* Hf2Mn (I4/mcm): r²SCAN+rVV10 mean atomic volume 19 Å³/atom
* Cu8N (Fm-3m, cubic): DFT (r2SCAN) mean atomic volume 11 Å³/atom
* Li3URh4 (P4/mmm): DFT (r2SCAN) mean atomic volume 14 Å³/atom
* MnNi4Al3 (R-3m): DFT (r2SCAN) mean atomic volume 12 Å³/atom
* ZnMoO4 (P2/c): r²SCANh mean atomic volume 11 Å³/atom; vs experiment: ZnMoO4 (P-1): volume 14.27 Å³/atom (diffraction)
* Cu2ZnSiTe3S (Cm, monoclinic): r²SCAN+rVV10 mean atomic volume 24 Å³/atom
* HfRu3B (Pm-3m): DFT (r2SCAN) mean atomic volume 14 Å³/atom
* rock salt CaTe (Fm-3m, cubic): hybrid DFT (HSE06) mean atomic volume 33 Å³/atom; vs experiment: volume 31.93 Å³/atom (diffraction)
* Gd3N2Se (P-3m1, trigonal): DFT (r2SCAN) mean atomic volume 18 Å³/atom
* ScSbO3 (Pmmn): DFT (r2SCAN) mean atomic volume 13 Å³/atom
* Ca8NiPt7F48 (R-3, rhombohedral): r²SCAN0 mean atomic volume 15 Å³/atom
* FeSi-type OsSi (P213, cubic): DFT (r2SCAN) mean atomic volume 13 Å³/atom; vs experiment: volume 13.22 Å³/atom (diffraction)
* L10 TiRh: r²SCAN+rVV10 mean atomic volume 15 Å³/atom; vs experiment: volume 14.95 Å³/atom (diffraction)
* Zr2ZnAl3 (R-3m): DFT (r2SCAN) mean atomic volume 17 Å³/atom
* ZnMn2S4 (I41/amd): hybrid DFT (HSE06) mean atomic volume 19 Å³/atom
* Na2Nb4O11 (Cc, monoclinic): DFT (r2SCAN) mean atomic volume 12 Å³/atom; vs experiment: volume 12.04 Å³/atom (300 K, diffraction)
* Rb4OBr2 (I4/mmm, tetragonal): r²SCAN+rVV10 mean atomic volume 35 Å³/atom; vs experiment: volume 36.52 Å³/atom (diffraction)
* Hg3Mo2O9 (P21/m): hybrid DFT (HSE06) mean atomic volume 21 Å³/atom
* Ag2GeTe2Se (Cmc21): r²SCAN+rVV10 mean atomic volume 29 Å³/atom
* chalcopyrite CuBS2: r²SCANh mean atomic volume 14 Å³/atom
* NaNdFeWO6 (P21, monoclinic): hybrid DFT (HSE06) mean atomic volume 12 Å³/atom
* BiZrO4 (P-1, triclinic): DFT (r2SCAN) mean atomic volume 13 Å³/atom
* Zr2Ru5Si3 (Cmc21, orthorhombic): DFT (r2SCAN) mean atomic volume 15 Å³/atom
* Ag3BiTe4 (C2/m, monoclinic): r²SCANh mean atomic volume 28 Å³/atom